Calculated properties

Q: What does DFT-PBEsol give for BaPbTi2O6 (space group I4mm) ((001) in-plane biaxial strain of +1.6%)?
A: The εzz (z normal to the (001) plane) is -2.331 %.

Q: What does r2SCAN+SOC give for AgCuSn (space group I4mm) (at 16 GPa)?
A: The average DOS within approximately ±0.2 eV of the Fermi level is 0.235 states/eV per atom and the average band velocity magnitude at EF is 11.17 10⁵ m/s.

Task: estimate the RPBE result for rock salt gallium arsenide.
Answer: enthalpy of formation 0.0 eV/atom
As measured, GaAs (F-43m) has a formation enthalpy of -17 kcal/mol (298 K).

Task: estimate the optB88-vdW result for SiO2 (silica) (space group C2) ([010] axis strained uniaxially by -2%).
Answer: elastic strain energy 1.355 meV/atom and uniaxial stress (+ tensile, − compressive) -1.252 GPa

Q: What does revTPSS give for ZrSeS (space group P-3m1) (remark: doubtful: it includes the strain energy of another functional's geometry)?
A: The enthalpy of formation is -1.3 eV/atom.

Task: estimate the vdW-DF-C09 result for WZ indium phosphide.
Answer: atomic volume 26 Å3/atom
In experiments on InP (F-43m), the volume is 25.41 Å³/atom (diffraction).

Task: estimate the PET-OMat-S (machine-learned potential) result for ordered Cd0.75Zn0.25Te0.5Se0.5 (space group Pm).
Answer: atomic volume 31 Å3/atom

Q: What does DFT-PBEsol give for Cs2CuScCl6 (space group P-3m1) (-1% biaxial strain in the (11-20) plane)?
A: The lattice parameter along the a axis is 7.176 Å, the c lattice constant is 5.887 Å, the crystallographic density Dx is 3.681 g/cm³, the mean distance to the closest neighbouring atom is 2.698 Å, the smallest first-neighbour distance of scandium is 2.472 Å and the distance from Sc to its farthest first-shell neighbor is 2.476 Å.